Computed values

Compound & Space group & Functional & Result & measured \\
\hline
rhombohedral CsYTe₃O₈ & R3̄ & PBE & lattice constant a 7.461 Å; lattice constant c 29.571 Å & a = 7.377, c = 28.933 Å (298 K, diffraction) \\
Na3AlF6 & P21/c & PBE0 & lattice constant a 5.406 Å; lattice constant b 5.616 Å; lattice constant c 9.468 Å; cell angle β 124.65 degrees & a = 5.392, b = 5.601, c = 7.756 Å (monoclinic alpha phase, powder, 5 K, P21/n setting, neutron diffraction, on the paper's own axes) \\